Q: What does vdW-DF-cx give for zinc-blende ZnSe in F-43m?
A: The volume is 22.7 Å³ per atom.
In the lab, it shows a volume of 22.76 Å³/atom (diffraction).

Q: What does RPBE give for monoclinic Cs3Nb2AsSe11 in Cc?
A: The volume is 39.3 Å³ per atom.
When it is measured, the volume is 31.08 Å³/atom (diffraction).

Task: estimate the r2SCAN+D3 result for ZnAl2O4 spinel in Fd-3m.
Answer: electronic permittivity 3.22

Q: What does r2SCAN+D3 give for scheelite-type CaWO4?
A: The formation energy is -2.90 eV per atom.
As measured, CaWO4 (I41/a) has a formation enthalpy of -1641 kJ/mol, or -2.835 eV/atom (tetragonal).